DFT results

Calculations on monoclinic MgHgS2 (Cm) with optB88-vdW yield a volume of 23 Å³ per atom. Calculations on C15 TaV2 (Fd-3m) (-1.6% isotropic strain within the (111) plane) with HISS yield a volume of 14 Å³ per atom. Experiment gives unstrained TaV2 (Fd-3m) a volume of 15.29 Å³/atom (diffraction). Calculations on orthorhombic W3MoC4 (Amm2) with PBEsol yield a volume of 10 Å³ per atom. With PBEsol, we obtain for Sr2CaPbTe4 (P2/m) (+1.5% uniaxial strain along [001]) a volume of 35 Å³ per atom. With PET-OMat-S (machine-learned potential), we obtain for InAl2PAs2 (I-4m2) a volume of 24 Å³ per atom. With SCAN0, we obtain for ZrPdSn (F-43m) (+1% biaxial strain in the (111) plane) a volume of 21 Å³ per atom. In experiments on unstrained ZrPdSn (F-43m), the volume is 21.05 Å³/atom (diffraction). With N12, we obtain for AlN (Fm-3m) a volume of 8 Å³ per atom. When AlN (P63mc) is measured, the volume is 10.43 Å³/atom (diffraction). Calculations on tetragonal La3RuZn2 (P4/mmm) with OFR2 yield a volume of 24 Å³ per atom. With r2SCAN, we obtain for Sn3SiGe4 (Cm) (at 2 GPa) a volume of 26 Å³ per atom. With LDA, we obtain for A15 Mo3Ga (Pm-3n) a volume of 14 Å³ per atom. In the lab, Mo3Ga (Pm-3n) shows a volume of 15.05 Å³/atom (35 K, diffraction). Calculations on orthorhombic BaPt2Au3 (Cmmm) with PET-OMat-S (machine-learned potential) yield a volume of 22 Å³ per atom. Calculations on tetragonal Ag2CdGeS4 (I-42m) (ε_[100] = +1%, uniaxial) with PBEsol+D3(BJ) yield a volume of 22 Å³ per atom. Calculations on rhombohedral InGa6P7 (R3m) (at 2 GPa) with PET-OMAD-S (machine-learned potential) yield a volume of 20 Å³ per atom. Calculations on tetragonal CrMoNi8 (P4/m) with SevenNet-l3i5 (machine-learned potential) yield a volume of 11 Å³ per atom. With PET-OMAD-S (machine-learned potential), we obtain for hexagonal NaBeSb (P-6m2) a volume of 23 Å³ per atom. Measurements on NaBeSb (P63/mmc) find a volume of 23.10 Å³/atom (diffraction). Calculations on monoclinic WV2S2Se4 (Cm) with r2SCAN+D3(BJ) yield a volume of 19 Å³ per atom.